DFT results

When CF4 [C2/c] is calculated with rVV10, the volume is 12.6 Å³/atom. When it is measured, the volume is 13.32 Å³/atom (diffraction).

When Nb2PbO6 [C2/c] is calculated with r²SCAN, the volume is 13.2 Å³/atom. As measured, Nb2PbO6 (R3m) has a volume of 13.62 Å³/atom (diffraction).

When Cu2TiSe2Te [Imm2] is calculated with PBEsol, the volume is 22.7 Å³/atom.

We ran PBEsol on CdHg3STe3 [Amm2] (-1% biaxial strain in the (001) plane) and found that its volume is 31.9 Å³/atom.

When monoclinic Cr3Te4 is calculated with PET-OMat-S (machine-learned potential), the volume is 24.9 Å³/atom.

We ran PBEsol on YCuTe2 [C2/m] and found that its volume is 26.3 Å³/atom.

We ran PBEsol on K2CuAuF6 [I4/mmm] and found that its volume is 15.2 Å³/atom.

When InGaTe2 [I222] is calculated with PBEsol, the volume is 28.4 Å³/atom.

When MAX-phase V2GaC (-1.2% biaxial strain in the (10-10) plane) is calculated with HSE06, the volume is 11.4 Å³/atom.

We ran AM05 on HgPd2Ag [Fm-3m] and found that its volume is 16.3 Å³/atom.

We ran r²SCAN on LaZrPd6 [P4/mmm] (+1.5% uniaxial strain along [100]) and found that its volume is 17.4 Å³/atom.

We ran MACE-MPA-0 (machine-learned potential) on CdSnBi2 [Fm-3m] and found that its volume is 28.7 Å³/atom.

When MgAl2SnO6 [P-3m1] (at 4.5 GPa) is calculated with rev-vdW-DF2, the volume is 10.7 Å³/atom.

We ran PBEsol on TiNbCu4Al2 [P4/mmm] (+2% biaxial strain in the (001) plane) and found that its volume is 13.6 Å³/atom.

We ran HSE06 on Rb4AuI2Cl [Cmmm] and found that its volume is 47.0 Å³/atom.

We ran r²SCAN on La4Te3 [R-3m] and found that its volume is 36.5 Å³/atom.

We ran LDA on CrAu3 [Pm-3m] (-1% biaxial strain in the (001) plane) and found that its volume is 16.0 Å³/atom.

When Cs4CrSiBr12 [R-3m] is calculated with MACE-MPA-0 (machine-learned potential), the volume is 37.5 Å³/atom.

When W3Si2 [P4/mbm] is calculated with r2SCAN+D3(BJ), the volume is 14.1 Å³/atom.

We ran HSE06 on ordered CuIn0.25Ga0.25Al0.5S2 [Amm2] and found that its volume is 19.3 Å³/atom.

When Li2PbSnS2Se2 [C2] is calculated with PET-OMat-S (machine-learned potential), the volume is 24.8 Å³/atom.

When wurtzite CdS [P6_3mc] (+2% biaxial strain in the (10-10) plane) is calculated with PBEsol, the volume is 25.2 Å³/atom. In the lab, unstrained CdS (P63mc) shows a volume of 25.12 Å³/atom (diffraction).

We ran HSE06 on rh-In2O3 (-3% uniaxial strain along [1-100]) and found that its volume is 12.6 Å³/atom. Experiment gives unstrained In2O3 (R-3c) a volume of 12.61 Å³/atom (diffraction).

We ran optB88-vdW on Mg2Si [Fm-3m] (+2.4% uniaxial strain along [111]) and found that its volume is 21.6 Å³/atom. Experimentally, unstrained Mg2Si (Fm-3m) has a volume of 21.22 Å³/atom (diffraction).